Calculated properties

BiSbTe3 in R-3m, R-3m order with 0% unlike pairs by PBE+D3(BJ) => average volume per atom 33 Å³/atom
Ir$_2$GdKSe$_6$ in P4/mmm, (001)-plane biaxial strain: +2.4% by DFT-r2SCAN (remark: doubtful) => calculated E$_{gap}$ 0.0 eV
hexagonal boron nitride, +1.5% axial strain along [0001] at fixed cross-section by HSE06@PBE => calculated E$_{gap}$ 4.9 eV [experiment: unstrained BN (hexagonal (α-BN), P63/mmc): band gap = 6.0 eV (approximate)]
Ge6STe5 in P1, +1.5% biaxial strain in the (001) plane, other dimensions held by DFT-PBEsol => calculated smallest direct gap 0.630 eV
AlCo$_8$Ta$_3$ in R3m, external pressure of 5 GPa by PW91 (remark: doubtful: the result may have an error that comes from the set-up or the analysis) => DOS spin polarization near E$_F$ -6.58 %, maximum site-projected spin moment 0.171 μ_B
Li$_4$TiO$_4$ (lithium orthotitanate) in Cmcm, +0.5% strain applied along the [001] axis by rigid-ion Morse (force field) => ΔE vs. the undeformed cell 0.095 meV/atom, stress along the uniaxial loading direction (positive for tension) 0.617 GPa
ordered Zr$_{0.25}$Ti$_{0.75}$O$_2$ in C222, (010)-plane biaxial strain: -1.5% by LDA+U => ΔE vs. the undeformed cell 5.576 meV/atom, mean in-plane normal stress in the tension-positive convention -4.768 GPa
IrRuNi6Si8 in Pm by DFT-PBEsol => mean distance between the ruthenium site and the 10 closest atoms 2.556 Å
WSSe, two-dimensional (2D) nanosheet, both in-plane lattice constants changed by -2.4% by GFN1-xTB (tight binding) (remark: without LO-TO splitting) => highest phonon wavenumber at q = 0 (without LO–TO splitting) 434 cm-1
TiSnPb$_2$O$_6$ in P4mm by MACE-MPA-0 (machine-learned potential) => average volume per atom 14 Å³/atom
PbFCl-type lanthanum oxychloride by GW (G0W0 from PBEsol) => calculated smallest direct gap 6.990 eV
AgCoSi$_2$ in Pmn2$_1$ by revTPSS (remark: doubtful: it includes the strain energy of another functional's geometry) => formation enthalpy 0.0 eV/atom
Fe$_3$Ta in Fm$\bar{3}$m by DFT-PBE => elastic stiffness coefficient c$_{12}$ 174.4 GPa, elastic stiffness coefficient c$_{44}$ 106.9 GPa, maximum site-projected spin moment 2.593 μ_B, polycrystalline Poisson's ratio ν (Hill average) 0.326, longitudinal sound speed in the polycrystalline material 5.360 km/s, transverse wave speed c$_T$ in a polycrystalline solid 2.721 km/s
ZrS$_2$ (zirconium disulfide) in Fm$\bar{3}$m by WC => D(E) averaged from about 0.2 eV below to about 0.2 eV above E$_F$ 0.193 states/eV per atom, mean carrier speed at the Fermi energy 3.225 10⁵ m/s, ΔE relative to P42/nmc 56.17 meV/atom
AgCuS (silver copper sulfide) in Cmcm by DFT-HSE06 (remark: doubtful: the step to a band edge, which was taken from another method's bands, may not hold here) => calculated smallest direct gap 1.021 eV [experiment: AgCuS (room-temperature orthorhombic (beta), Cmc21): band gap = 0.9 eV (optical diffuse reflectance)]
ordered Cd$_{0.5}$Zn$_{0.5}$S in P3m1, +1% strain applied along the [0001] axis by PET-OMAD-S (machine-learned potential) => ΔE vs. the undeformed cell 0.644 meV/atom, stress along the uniaxial loading direction (positive for tension) 0.956 GPa
Ru2Cu3Al3 in P-6m2 by DFT-PBE => formation enthalpy -0.1 eV/atom
ordered In$_{0.75}$Al$_{0.25}$P in R3m, (0001)-plane biaxial strain: -2% by DFT-PBEsol => ΔE vs. the undeformed cell 9.259 meV/atom, mean in-plane normal stress in the tension-positive convention -3.123 GPa
SnCo$_3$Ti$_3$Si$_2$ in P$\bar{6}$2m, using the Ti$_3$Co$_3$GeSi$_2$ cell parameters by DFT-PBEsol => D(E) averaged from about 0.2 eV below to about 0.2 eV above E$_F$ 0.741 states/eV per atom
GeSiN2O in Cm, -2% uniaxial strain along [100] by PET-OMat-S (machine-learned potential) => average volume per atom 13 Å³/atom
hcp silver, (0001)-plane biaxial strain: +1.5% by DFT (LDA) => D(E) averaged from about 0.2 eV below to about 0.2 eV above E$_F$ 0.297 states/eV per atom, mean carrier speed at the Fermi energy 13.04 10⁵ m/s
WC-type niobium nitride, (0001)-plane biaxial strain: +1.5% by rev-vdW-DF2 => average volume per atom 11 Å³/atom [experiment: unstrained NbN (P-6m2): volume = 10.44 Å³/atom (diffraction)]
AlSiGeTaO$_8$ in I$\bar{4}$m2 by DFT (LDA) => formation enthalpy -2.8 eV/atom
ordered W$_{0.8}$Mo$_{0.2}$N in Cm, external pressure of 12 GPa by LDA (VWN) => D(E) averaged from about 0.2 eV below to about 0.2 eV above E$_F$ 0.512 states/eV per atom
Ge$_2$SiN$_4$ in I$\bar{4}$2d by DFT (LDA) => calculated E$_{gap}$ 2.7 eV
InS (indium monosulfide) in R3m by PET-OMat-S+D3(BJ) (machine-learned potential) => incompressibility 29 GPa
HfWO5 in Pmma, at 5 GPa by DFT-PBEsol => first-shell Hf bond distance (max.) 2.435 Å, volumetric strain -2.279 %
ordered Si$_{0.5}$Ge$_{0.25}$Sn$_{0.25}$ in P$\bar{4}$m2, (001)-plane biaxial strain: -2.4% by GFN1-xTB (tight binding) (remark: without LO-TO splitting) => highest phonon wavenumber at q = 0 (without LO–TO splitting) 359 cm-1
ordered In$_{0.2}$Ga$_{0.4}$Al$_{0.4}$N in Cm, +0.8% strain applied along the [001] axis by DFT-PBEsol => unit cell dimension a 16.72 Å, unit cell dimension b 3.195 Å, length of lattice vector c 4.567 Å, density 5.352 g cm⁻³, average nearest-neighbor distance ⟨d$_{NN}$⟩ 1.928 Å, d$_{min}$(In–first shell) 2.121 Å
vacancy-ordered double perovskite cesium hexachlorostannate by DFT-PBEsol (remark: doubtful) => harmonic mean of the directional hole effective masses 1.681 m0
WZrS$_2$ in Pmm2 by DFT-PBE => unit cell dimension a 3.299 Å, unit cell dimension b 3.377 Å, length of lattice vector c 5.745 Å, density 8.800 g cm⁻³, average nearest-neighbor distance ⟨d$_{NN}$⟩ 2.532 Å, d$_{min}$(S–first shell) 2.498 Å
CdNi$_4$Mn$_2$Si in R$\bar{3}$m by optB88-vdW => magnetization M 1.0 μB/atom